DFT results

Calculations on the Va_Na⁰ defect (next to 4 Bi and 4 Na) in cubic sodium bismuthide (32-atom cell, Bi-rich) with PBEsol+D3(BJ) (remark: doubtful: it includes the strain energy of another functional's geometry) yield an E_form of 0.5 eV.
With GGA-PBEsol, we obtain for the SnGe₂O₆ (0 0 1) surface in C2/c (5.3 Å film) a surface energy σ of 1.2 J m⁻².
With GGA-PBE, we obtain for the hexagonal-diamond germanium (11-20) surface in P6₃/mmc (10.0 Å film, hydrogen-capped) a computed direct gap E_g,dir of 1.410 eV.
With GGA-PBEsol, we obtain for the RuAl₂Co (1 1 0) surface in Fm-3m (6.2 Å film) a computed band gap of 0.0 eV.
Experiment gives bulk WMoSe4 (alloy, P63/mmc) a smallest direct gap of 1.6 eV (80 K, reflectance). Calculations on an atomically thin sheet of WMoSe₄ in Pmmn (3 layers) with GGA-PBE yield a computed direct gap E_g,dir of 1.232 eV.
With DFT-LDA, we obtain for TiMnGa₂ in Pmmm a net spin moment of 0.6 Bohr magnetons per atom.
With GGA-PBEsol, we obtain for the Ti₃NbCN₃ (11-20) surface in R3m (7.6 Å film) a work function of 3.4 eV.
With GGA-PBE, we obtain for the Al₅P₄As (11-20) surface in R3m (7.9 Å film) an EA of 4.3 eV.
Calculations on Al substituting for Si in Ti3C2Si in P63/mmc (1 in 8) with r²SCAN yield a density of states N(E) averaged over approximately E_F ± 0.4 eV of 0.293 states/eV per atom.
Calculations on Ni3Fe in I4/mmm with GGA-PBEsol yield an a of 3.484 Å, a cell parameter along the c axis of 6.970 Å, a calculated density of 9.101 g/cm3, a mean nearest-neighbor separation of 2.464 Å and a minimum atomic pair distance r_min of 2.464 Å.
Calculations on the TiGeSi (0 0 1) surface in C2/c (8.7 Å film) with PET-MAD-S 1.6 (machine-learned potential) yield a surface energy σ of 1.7 J m⁻².
Calculations on the (110) surface of NbO in Pm-3m (13.8 Å film) with r²SCAN yield a density of states N(E) averaged over approximately E_F ± 0.2 eV of 0.499 states/eV per atom.